{"formula": "Sc4PAs3", "sg": "No. 65", "xc": "PET-OMat-S (machine-learned potential)", "volume [Å³/atom]": 20.2}
{"formula": "A15 AuV3", "case": "(001)-plane biaxial strain: +1.2%", "xc": "r2SCAN", "remark": "without LO-TO splitting", "highest zone-center phonon [cm-1]": 245}
{"formula": "rock-salt indium monoselenide", "sg": "No. 225", "case": "+2% uniaxial strain parallel to [001]", "xc": "PET-OMAD-S (machine-learned potential)", "volume [Å³/atom]": 24.7}
{"formula": "As2Se2IBr", "sg": "No. 6", "xc": "MACE-MPA-0+D3(BJ) (machine-learned potential)", "volume [Å³/atom]": 28.5}
{"formula": "Hg4BeTe5", "sg": "No. 82", "xc": "HSE06", "computed band gap [eV]": 0.65}
{"formula": "Pt3PdNi2Sb6", "sg": "No. 148", "xc": "LDA (VWN)", "density of states within about 0.4 eV of the Fermi level [states/eV per atom]": 0.533}
{"formula": "AuYSrSeTe2", "sg": "No. 63", "xc": "PBEsol", "bulk modulus [GPa]": 49}
{"formula": "AlInScN3", "sg": "No. 156", "case": "-0.75% uniaxial strain parallel to [1-100]", "xc": "TPSS", "energy relative to the unstrained cell [meV/atom]": 0.695, "uniaxial stress, positive in tension [GPa]": -2.438}
{"formula": "β-molybdenum digermanide", "case": "uniaxially strained by +1.6% along [001], zero transverse strain", "xc": "r2SCAN", "mean distance to the nearest neighbour [Å]": 2.686, "shortest distance from Ge to its first shell of neighbours [Å]": 2.678, "longest distance from Ge to its first shell of neighbours [Å]": 2.822}
{"formula": "HfSr6O8", "sg": "No. 225", "xc": "LDA", "computed smallest direct gap [eV]": 3.512}
{"formula": "ZrCuGa", "sg": "F-43m", "xc": "HSE06", "computed band gap [eV]": 0.00}
{"formula": "cinnabar (mercury sulfide)", "case": "(11-20)-plane biaxial strain: +0.8%", "xc": "SCAN0", "computed band gap [eV]": 3.18, "measured": "unstrained HgS (α (cinnabar, hexagonal), P3121): band gap = 2.0 eV"}
{"formula": "RbKLi2Se2", "sg": "P4mm", "case": "-3% biaxial strain in the (110) plane", "xc": "r²SCAN+D3(BJ)", "volume [Å³/atom]": 23.6}
{"formula": "vacancy-ordered double perovskite rubidium hexachlorostannate", "sg": "No. 225", "xc": "r2SCAN", "density [g/cm³]": 3.164, "mean distance to the nearest neighbour [Å]": 2.704, "lattice constant a [Å]": 10.18, "mean distance from the Sn site to its 6 nearest neighbours [Å]": 2.448, "measured": "a = 10.02 Å (single crystal, 105 K, single-crystal X-ray diffraction)"}
{"formula": "Cd5Mg2STe6", "sg": "No. 160", "case": "(0001)-plane biaxial strain: +2.4%", "xc": "r2SCAN", "energy relative to the unstrained cell [meV/atom]": 8.415, "mean in-plane stress, positive in tension [GPa]": 1.650}
{"formula": "CuIr2Ta", "sg": "No. 139", "case": "ε_biax = +1.6% in the (001) plane, all other strains zero", "xc": "r²SCAN+SOC", "density of states within about 0.2 eV of the Fermi level [states/eV per atom]": 0.516, "mean Fermi velocity [10⁵ m/s]": 4.957, "energy relative to the unstrained cell [meV/atom]": 12.77, "mean in-plane stress, positive in tension [GPa]": 8.536}
{"formula": "Ga2In3B2N7", "sg": "No. 160", "xc": "HSE06", "computed smallest direct gap [eV]": 1.013}
{"formula": "Pt2ZrHfS8", "sg": "No. 12", "xc": "HSE06+D3(BJ)", "bulk modulus [GPa]": 55}
{"formula": "Ga5PN3Sb", "sg": "No. 44", "xc": "r2SCAN", "formation energy [eV/atom]": -0.20}
{"formula": "CaBeF4", "sg": "I41/a", "case": "+1.8% shear strain between [110] and [001]", "xc": "PBE0", "computed band gap [eV]": 11.13}
{"formula": "cesium nitrate", "sg": "No. 59", "xc": "r2SCAN", "static dielectric constant": 5.6, "measured": "CsNO3 (P31): static permittivity = 8.3 (along c, 298 K, at 0.5 MHz)"}
{"formula": "MoHfSe3Te", "sg": "No. 156", "case": "at the lattice parameters of TiMoSe3Te", "xc": "MN12-SX", "computed band gap [eV]": 0.00}
{"formula": "BiAuRb2", "sg": "No. 63", "xc": "DD-r²SCANH+SOC", "computed smallest direct gap [eV]": 1.742}
{"formula": "ZnWO4", "sg": "I41/a", "xc": "PBEsol", "volume [Å³/atom]": 10.9, "measured": "ZnWO4 (P2/c): volume = 11.03 Å³/atom (diffraction)"}